Task: estimate the GGA-PBEsol result for ScIn2GaO6 [R3].
Answer: calculated band gap 2.22 eV

Q: What does DFT-LDA give for MnFeNi6 [P4/mmm] (-1.6% biaxial strain in the (001) plane)?
A: The density of states within about 0.4 eV of the Fermi level is 1.040 states/eV per atom, the spin polarisation near the Fermi level is -8.63 %, the largest spin moment on one atom is 2.770 μB, the energy relative to the unstrained cell is 5.566 meV/atom and the mean in-plane stress, positive in tension is -5.571 GPa.

Q: What does GGA-PBEsol give for NiAl2 [P-3m1] (-2.4% uniaxial strain along [0001])?
A: The density of states within about 0.2 eV of the Fermi level is 0.405 states/eV per atom, the energy relative to the unstrained cell is 7.011 meV/atom and the uniaxial stress, positive in tension is -6.849 GPa.

Q: What does SevenNet-0 (machine-learned potential) give for AlTaO4 [Cmmm] (at 15 GPa)?
A: The volume is 9.9 Å³/atom.
As measured, AlTaO4 (C2/m) at ambient pressure has a volume of 11.73 Å³/atom (diffraction).

Task: estimate the HSE result for SnPt<sub>2</sub>MoS<sub>8</sub> [Cm, no. 8].
Answer: calculated band gap 0.00 eV

Q: What does GGA-PBE give for Ni2MgSn [Fm-3m]?
A: The density of states within about 0.2 eV of the Fermi level is 0.514 states/eV per atom, the mean Fermi velocity is 6.397 10⁵ m/s, the Drude plasma energy (mean over directions) is 6.319 eV and the resistivity times mean free path, ρλ (mean over directions) is 8.348 10⁻¹⁶ Ω m².

Task: estimate the r²SCAN result for D019 V<sub>3</sub>Sn.
Answer: density of states within about 0.2 eV of the Fermi level 1.120 states/eV per atom

Task: estimate the GGA-PBEsol result for yttrium orthoaluminate [Imma, no. 74].
Answer: elastic Debye temperature 674.4 K and hole mass (harmonic mean over directions) 0.968 m_e

Q: What does WC give for CaMg2N2 [P-3m1]?
A: The elastic constant C33 is 162.8 GPa, the elastic constant C44 is 92.90 GPa, the Poisson's ratio (Hill average) is 0.200, the longitudinal speed of sound in a polycrystal is 8.274 km/s, the transverse speed of sound in a polycrystal is 5.065 km/s and the elastic Debye temperature is 704.1 K.

Task: estimate the vdW-DF-C09 result for ordered GaP<sub>0.4</sub>As<sub>0.6</sub> [I-4m2, no. 119] (+1% axial strain along [100] at fixed cross-section).
Answer: calculated band gap 0.50 eV
In the lab, unstrained GaP0.4As0.6 (alloy, F-43m) shows a band gap of 1.91 eV (300 K).

Q: What does GLLB-SC give for Ga3AlP4 [P3m1]?
A: The calculated smallest direct gap is 2.503 eV.

Q: What does GGA-PBE give for Sn<sub>3</sub>C<sub>5</sub> [P-43m, no. 215] (remark: doubtful)?
A: The density of states within about 0.2 eV of the Fermi level is 0.176 states/eV per atom.

Q: What does BLYP give for ZrRuN<sub>2</sub> [R-3m, no. 166] (under +1.2% shear between [0001] and [1-100])?
A: The lowest optical phonon at the zone centre (negative if imaginary) is -33.74 cm⁻¹.

Task: estimate the GGA-PBEsol result for CuPt-ordered Ga2PAs [R3m].
Answer: volume 21.8 Å³/atom

Q: What does DFT-LDA give for ordered Ge<sub>0.75</sub>Si<sub>0.25</sub>O<sub>2</sub> [R-3, no. 148]?
A: The calculated smallest direct gap is 1.895 eV.

Q: What does DFT-LDA give for YGa<sub>3</sub> [Pm-3m, no. 221] (remark: without LO-TO splitting)?
A: The highest zone-center phonon is 219 cm-1.

Task: estimate the LAK result for molybdenum dioxide [P4<sub>2</sub>/mnm, no. 136] (in the PbO<sub>2</sub> lattice).
Answer: calculated band gap 0.00 eV

Q: What does PET-MAD-S 1.6 (machine-learned potential) give for tetragonal PbTiO3 [P4mm] (+1.2% biaxial strain in the (100) plane)?
A: The volume is 13.3 Å³/atom.
Experimentally, unstrained PbTiO3 (P4mm) has a volume of 12.67 Å³/atom (158 K, diffraction).

Q: What does GGA-PBEsol give for InGa<sub>2</sub>P<sub>3</sub> [I-4m2, no. 119] (-2.4% [100] uniaxial strain)?
A: The volume is 21.5 Å³/atom.

Task: estimate the DFT-LDA result for NbWTi2O8 [Pm, no. 6] (biaxial ε_∥ = -1.5%, (001) plane).
Answer: volume 10.5 Å³/atom

Task: estimate the GGA-PBE result for ordered Sn<sub>0.5</sub>Ge<sub>1.5</sub>SiN<sub>4</sub> [Pm, no. 6] (-0.75% [100] uniaxial strain).
Answer: electron effective mass 0.29 m_e

Task: estimate the MACE-MPA-0 (machine-learned potential) result for BaSrNbPbO<sub>6</sub> [Pmmm, no. 47].
Answer: volume 15.9 Å³/atom

Q: What does PBE+D3(BJ) give for ordered In<sub>0.5</sub>Ga<sub>0.5</sub>S [R3m, no. 160] (remark: doubtful)?
A: The static dielectric constant is 9.7.

Task: estimate the GGA-PBEsol result for TaGe2 [Fddd].
Answer: volume 15.9 Å³/atom
In experiments on TaGe2 (P6222), the volume is 15.79 Å³/atom (diffraction).